First-principles data

Compound	Space group	System	Theory	WF [eV]	measured
ScNi$_2$Al$_2$	P4/nmm, No. 129	(100) surface plane, 7.6 Å thick film	r2SCAN-L	4.15	-
Y$_2$RhSn	P2$_1$/m, No. 11	(010) surface plane, 7.7 Å thick film	r2SCAN+SOC	3.36	-
RhGaO4	I41md	(100) surface, 9.5 Å film	DFT (r2SCAN)	7.16	-
Nb$_8$In	I4/mmm, No. 139	(100) surface plane, 9.8 Å thick film	DFT (r2SCAN)	3.87	-
TaSe$_2$	R$\bar{3}$m, No. 166	2D slab, 3 layers thick	vdW-DF2	5.08	TaSe2 (P63/mmc): work function 5.5 eV (film, 4 layers, in-situ ultraviolet photoemission)
Sc$_4$AgZn	P4/mmm, No. 123	(110) surface plane, 9.2 Å thick film	mBEEF	3.26	-
Ce$_2$Ru$_2$Al	Cmce, No. 64	(010) surface plane, 9.9 Å thick film	DFT (PBEsol)	2.56	-
TiRu4Ge3	I4/mmm	(100) surface, 8.5 Å film	r2SCAN+SOC	4.71	-
YAgAl$_4$Ge$_2$	R$\bar{3}$m, No. 166	(11$\bar{2}$0) surface plane, 6.3 Å thick film	DFT (PBEsol)	4.01	-
PtAl	-	slab model of the (110) surface, ca. 9 Å thick, outermost aluminum exchanged for indium	DFT (PBEsol)	4.06	-
Sc$_3$NiZn$_2$	Cmmm, No. 65	(100) surface plane, 11.6 Å thick film	DFT-LDA	3.74	-
Rb$_2$MnCu$_2$Te$_4$	-	slab model of the (110) surface, thickness t ≈ 8 Å (ordered-cell indices), S substitution at the outermost Te sites	DFT (r2SCAN)	4.20	-
Pd$_4$BiAs$_3$	Imm2, No. 44	(010) surface plane, 12.0 Å thick film	HSE12s	5.19	-
CaPdAgSi$_2$	I$\bar{4}$m2, No. 119	(100) surface plane, 8.4 Å thick film	DFT (PBEsol)	4.08	-
Ca4Sn2N	I41/amd	(001) surface, 14.3 Å film	DFT (r2SCAN)	3.88	-
AlB2-type ZrB$_2$	P6/mmm, No. 191	(10$\bar{1}$1) surface plane, 12.9 Å thick film	hybrid DFT (HSE06)	4.13	ZrB2 (P6/mmm): work function 3.74 eV (298 K)
MgY$_2$Se$_3$	-	slab model of the (001) surface, film thickness ~9 Å, plane indexed on the ordered lattice	PBEsol+U	2.40	-
ScPtPdIn	F-43m	(110) surface, 6.9 Å film	hybrid DFT (HSE06)	4.21	-
Y$_6$Al$_2$N	Fm$\bar{3}$m, No. 225	(111) surface plane, 11.0 Å thick film	DFT (PBEsol)	3.57	-
ZrRu$_2$Si$_2$	I4/mmm, No. 139	(100) surface plane, 8.1 Å thick film	DFT (PBEsol)	4.80	-
Ca6Sn2O	P-3m1	(0001) surface, 11.3 Å film	r2SCAN+D3(BJ)-ATM	3.24	-
TiCoNi$_4$Al$_4$	Cm, No. 8	(010) surface plane, 6.1 Å thick film	mBEEF	4.84	-
SrScIn	P4/nmm, No. 129	(100) surface plane, 4.9 Å thick film	DFT (PBEsol)	2.52	-
BaAu$_2$P$_4$	Fddd, No. 70	(100) surface plane, 6.5 Å thick film	rev-vdW-DF2	4.48	-
Hf$_3$Co$_2$NiSi$_3$	P3m1, No. 156	(11$\bar{2}$0) surface plane, 3.9 Å thick film	DFT (PBEsol)	3.55	-
Ba$_3$Ag$_2$Sn$_2$	C2/m, No. 12	(010) surface plane, 7.4 Å thick film	DFT (r2SCAN)	2.88	-
ScPdIn$_2$	-	slab model of the (001) surface, film thickness ~11 Å, plane indexed on the ordered lattice	optB88-vdW	3.94	-
Sc$_3$Zr	P4/mmm, No. 123	(110) surface plane, 4.5 Å thick film	HSEsol	2.87	-
Sc3RhAl3Sn2	P-62m	(10-10) surface, 6.0 Å film	DFT (PBEsol)	3.87	-
BaCaSb	P4/nmm, No. 129	(100) surface plane, 7.4 Å thick film	r2SCAN+D3(BJ)+SOC	2.79	-
Ca$_4$Ag$_2$Ga	R$\bar{3}$m, No. 166	(0001) surface plane, 8.3 Å thick film	DFT (r2SCAN)	2.67	-
RhPt$_5$	Cmmm, No. 65	(100) surface plane, 3.9 Å thick film	hybrid DFT (HSE06)	5.76	-